| formula | space group | system | method | remark | atomic volume [A^3/atom] | observed |
|---|---|---|---|---|---|---|
| AlCu | No. 187 | -2% uniaxial strain parallel to [1-100] | EAM (force field) | - | 12.8 | unstrained AlCu (C2/m): volume = 14.03 Å³/atom (diffraction) |
| Al2NiTi | No. 139 | +3% uniaxial strain parallel to [001] | r2SCAN meta-GGA | doubtful | 13.9 | - |
| HfO6Sr2Ti | No. 123 | external pressure of 6 GPa | revPBE | - | 13.0 | - |
| V13MnCo12 | R-3m | - | DFT (PBE) | - | 11.8 | - |
| Cr3Si-type PtTi3 | - | - | DFT (PBE) | - | 16.0 | volume = 15.91 Å³/atom (diffraction) |
| TiMoN2 | P-6 | +0.8% biaxial strain in the (0001) plane | r2SCAN meta-GGA | - | 10.7 | - |
| GeN8Si2Sn3 | No. 6 | +1% uniaxial strain parallel to [001] | DFT (PBE) | - | 13.9 | - |
| MoSTe3W | No. 156 | - | rVV10 | - | 24.3 | - |
| ordered AlP0.75As0.25 | No. 6 | (100) in-plane biaxial strain of +1.5% | DFT (PBEsol) | - | 21.5 | - |
| Lu3Sc5Se | No. 189 | - | DFT (PBE) | - | 24.8 | - |
| Pb3Si7 | R3m | - | DFT (PBEsol) | - | 25.3 | - |
| PdNi3Ag2Sn2 | Pm | +1.5% biaxial strain in the (010) plane | DFT (PBE) | - | 15.8 | - |
| CuAu-type CuInS2 | - | -2% uniaxial strain parallel to [100] | PET-OMAD-S (machine-learned potential) | - | 20.6 | unstrained CuInS2 (I-42d): volume = 21.20 Å³/atom (diffraction) |
| AlGaIn2P4 | No. 1 | Cm ordering, 46% unlike pairs | DFT (PBEsol) | - | 22.7 | - |
| A15 AlNb3 | - | - | CHGNet 0.3.0 (machine-learned potential) | - | 17.7 | - |
| CdFeO2 | No. 47 | - | DFT (PBE) | - | 12.1 | - |